Calculated properties

| crystal | symmetry | case | method | remark | result | experiment |
|---|---|---|---|---|---|---|
| trigonal GeSc4Se7 | P-3m1, no. 164 | +2.25% uniaxial strain along [11-20], other dimensions held | M08-HX | - | calculated Eg (direct) 3.984 eV | - |
| monoclinic NaTiSe4 | P21/c, no. 14 | +3% biaxial strain in the (010) plane | r2SCAN | - | atomic volume 25.8 Å3/atom | unstrained NaTiSe4 (P21/c): volume 23.86 Å³/atom (diffraction) |
| Mn2Fe3Pd2Ni3 | P4/mmm | - | PET-OMat-S (machine-learned potential) | without LO-TO splitting | highest Γ-point phonon frequency 263 cm-1 | - |
| chalcopyrite-type ZnSiP2 | - | -2.4% biaxial strain in the (110) plane | PBEsol | - | calculated Eg (direct) 0.810 eV | unstrained ZnSiP2 (I-42d): smallest direct gap 2.96 eV (300 K, electroreflectance) |
| Y2CoNi4Si3 | P-4m2 | at 4 GPa | LDA | - | total magnetic moment per atom 0.17 Bohr magnetons per atom | - |
| NbCo4Pt | F-43m | - | LDA | - | atomic volume 11.7 Å3/atom | - |
| Cs4K2SbP | P-6m2 | +1% uniaxial strain along [0001] | PBEsol | - | calculated bandgap 0.21 eV | - |
| orthorhombic Li2NbO3 | Immm, no. 71 | - | MACE-MPA-0 (machine-learned potential) | - | bulk modulus B0 139 GPa | - |
| cubic PdNbSe | P213, no. 198 | - | r2SCAN | - | calculated density 8.001 g cm⁻³; mean nearest-neighbour (NN) spacing 2.589 Å; a 6.136 Å; ⟨dNN⟩ (Nb site, 4-fold coordination) 2.595 Å | - |
| Cd3SbCl3 | Pm-3m | - | mTASK | - | calculated Eg (direct) 1.300 eV | - |
| rhombohedral Ba2LaTaO6 | R-3, no. 148 | - | r2SCAN | - | harmonic average of the effective mass of holes over crystal directions 1.876 m₀ | - |
| rhombohedral CaLa2RhO6 | R-3, no. 148 | -1.5% biaxial strain in the (0001) plane | HSE06 | - | max. atomic spin moment ms 0.745 Bohr magnetons | - |